CsPdPb (space group P4/nmm, tetragonal); r2SCAN; volume per atom: 36.2 Å³ per atom
KAu (space group Cmcm); PBE; volume per atom: 34.0 Å³ per atom
Cs2RbTlBr6 (space group Fm-3m); r2SCAN+rVV10; volume per atom: 40.8 Å³ per atom
delafossite PdCrO2; r2SCAN+U; volume per atom: 11.2 Å³ per atom
Ba3Zn3(TeO6)(PO4)2 (space group P321); HSE06; volume per atom: 14.5 Å³ per atom; vs measured: volume 14.28 Å³/atom (293 K, diffraction)
RbKO (space group Pnma, orthorhombic); r2SCAN; volume per atom: 21.3 Å³ per atom
Rb4Ra2SnAs4 (space group Cc); r2SCANh; volume per atom: 38.6 Å³ per atom
chalcopyrite BeGeN2; PBE; volume per atom: 9.4 Å³ per atom
Cu4FeS5 (space group Imm2, orthorhombic); PBE; volume per atom: 17.8 Å³ per atom
BiCrIrO6 (space group P312, trigonal); r2SCAN+U; volume per atom: 12.4 Å³ per atom
AgVF4 (space group I41md, tetragonal); r2SCAN+rVV10; volume per atom: 13.7 Å³ per atom
LiAs2O3Cl (space group Cm, monoclinic); r2SCAN+rVV10; volume per atom: 15.5 Å³ per atom
Bi2CoRhO6 (space group C2/m, monoclinic); r2SCAN; volume per atom: 13.5 Å³ per atom
RbTaO3 (space group P4mm, tetragonal); r2SCAN; volume per atom: 16.2 Å³ per atom; vs measured: RbTaO3 (C2/m): volume 16.53 Å³/atom (diffraction)
GaSnPN4 (space group I-4); r2SCAN; volume per atom: 12.5 Å³ per atom
NaFe3O2N2 (space group P21, monoclinic); r2SCAN; volume per atom: 12.0 Å³ per atom